First-principles data

Within DFT-PBE, Ni2CoSi6 (Immm) (-0.8% biaxial strain in the (001) plane) is found to have a density of states within about 0.2 eV of the Fermi energy of 0.134 states/eV per atom.
thortveitite-type V2Mn2O7 (+2.4% uniaxial strain along [010], other dimensions held) was studied in SCAN, where its net magnetization equals 0.9 Bohr magnetons per atom.
Within DFT-PBEsol, AlGa2P3 (P3m1) (+2.4% biaxial strain in the (0001) plane) is found to have a strain energy per atom of 13.45 meV atom⁻¹ and a half-trace of the in-plane stress tensor (compression negative) of 4.276 GPa.
WGe2SiO8 (P3) was studied in DFT-PBEsol, where its volume per atom equals 20 Å^3/atom.
Within TPSS, a sheet of Sn3MgO4 (+1.5% biaxial strain in its plane) (remark: doubtful) is found to have an ionization potential (IP) of 4.7 eV.
Sn2MoNbS8 (Pmm2) (+2.25% biaxial strain in the (010) plane) was studied in DFT (LDA) (remark: doubtful: it includes the strain energy of another functional's geometry), where its strain energy per atom equals 10.96 meV atom⁻¹.
NiCo2Rh (Pmm2) was studied in vdW-DF-C09, where its theoretical band-gap energy equals 0.0 eV.
NaHgNiF6 (P-31c) was studied in DFT (r2SCAN), where its highest spin magnetic moment among all atomic sites equals 2.190 μB.
Within DFT-PBE, Co4TbP12 (Im-3) is found to have a volume per atom of 14 Å^3/atom.
PbGeO3 (Pm-3m) was studied in DFT-PBE (remark: doubtful), where its density of states within about 0.2 eV of the Fermi energy equals 0.046 states/eV per atom.
Ni2Pd3MnFe2 (Amm2) was studied in PET-OMat-S (machine-learned potential) (remark: not the ground state; without LO-TO splitting), where its highest optical phonon frequency at Γ equals 245 cm-1.
Within PBE+SOC, PbSn3Se2Te2 (I4/mmm) (-3% biaxial strain in the (001) plane) is found to have a volume per atom of 29 Å^3/atom.
Within PET-OMat-S (machine-learned potential), Zn2HgCdTe4 (I-4) (+2.25% uniaxial strain along [110]) is found to have a volume per atom of 33 Å^3/atom.
Within DFT-PBEsol, TaInN2O (C2/m) (at 6 GPa) is found to have a cell parameter a of 7.665 angstrom, a unit-cell parameter b of 7.786 angstrom, a c-axis length of 5.340 angstrom, a volumetric mass density of 9.588 g/cm3, a ⟨dNN⟩ of 2.042 angstrom and a shortest center-to-vertex distance in the Ta coordination polyhedron of 2.010 angstrom.
Within HSE06@PBE, Al2InN3 (Cc) is found to have a theoretical band-gap energy of 3.2 eV.
Within DFT-PBEsol, Be3CdS3Se (R3m) (remark: without LO-TO splitting) is found to have a highest optical phonon frequency at Γ of 617 cm-1.
Within PET-OMat-S (machine-learned potential), PtS2 (Fd-3m) (on the lattice of SnS2) (remark: without LO-TO splitting) is found to have a highest optical phonon frequency at Γ of 334 cm-1. Measurements on PtS2 (P-3m1) find a highest zone-centre phonon of 343 cm⁻¹ (film, Raman).
A two-dimensional (2D) nanosheet of W2NbS6 was studied in GFN1-xTB (tight binding), where its theoretical band-gap energy equals 0.0 eV.
rock salt CdSe (started as Pnma) was studied in PBE+D3(BJ), where its theoretical band-gap energy equals 0.0 eV. Experiment gives CdSe (P63mc) a band gap of 1.7 eV (300 K).
Within DFT (r2SCAN), Nb5HfN6 (C2/m) (-3.6% uniaxial strain along [100], other dimensions held) is found to have a ⟨dNN⟩ of 2.159 angstrom, a shortest center-to-vertex distance in the N coordination polyhedron of 2.135 angstrom and a longest N bond length in the first coordination shell of 2.345 angstrom.
Within DFT (r2SCAN), TiSrO3 (Amm2) (-0.8% uniaxial strain along [100]) is found to have a strain energy per atom of 0.681 meV atom⁻¹ and an applied uniaxial stress (σ > 0 for tension) of -2.277 GPa.
RuCo2IrSi4 (Pm) was studied in MACE-MPA-0 (machine-learned potential), where its volume per atom equals 13 Å^3/atom.
Within HSE06@PBE, ZnPbSSe (R3m) is found to have a theoretical band-gap energy of 1.6 eV.
Within DFT-PBEsol, ScInSn (F-43m) (remark: without LO-TO splitting) is found to have a highest optical phonon frequency at Γ of 165 cm-1.
Within DFT-PBEsol, Sn2NiFe (P6/mmm) (at 12 GPa) is found to have a cell parameter a of 5.089 angstrom, a c-axis length of 8.376 angstrom, a volumetric mass density of 9.332 g/cm3, a ⟨dNN⟩ of 2.544 angstrom, a shortest center-to-vertex distance in the Sn coordination polyhedron of 2.544 angstrom and a longest Sn bond length in the first coordination shell of 2.572 angstrom.
Within DFT-PBE, HgCdSeTe (I-4m2) is found to have a cell parameter a of 9.107 angstrom, a c-axis length of 12.90 angstrom, a volumetric mass density of 6.452 g/cm3, a ⟨dNN⟩ of 2.749 angstrom and a closest interatomic contact involving mercury of 2.745 angstrom.
HgAgN (P-6m2) was studied in SevenNet-l3i5 (machine-learned potential), where its minimum optical phonon frequency ω_min at the Γ point (imaginary modes negative) equals 63.37 cm-1.
Within DFT-PBEsol, ordered PbS0.25Se0.75 (P4/mmm) is found to have an E_f of -0.5 eV per atom.
Within DFT-PBEsol, TiZrSr2O6 (P4/mmm) (remark: doubtful: it includes the strain energy of another functional's geometry) is found to have an E_f of -3.3 eV per atom.
NbCrCSi (R3m) was studied in DFT-PBEsol, where its net magnetization equals 0.1 Bohr magnetons per atom.
Pb2HfRuO6 (C2/m) was studied in RPBE (remark: doubtful: it includes the strain energy of another functional's geometry), where its E_f equals -1.5 eV per atom.
Within DFT (LDA), cubic PbBaO3 (Pm-3m) (remark: doubtful) is found to have a density of states within about 0.2 eV of the Fermi energy of 0.108 states/eV per atom.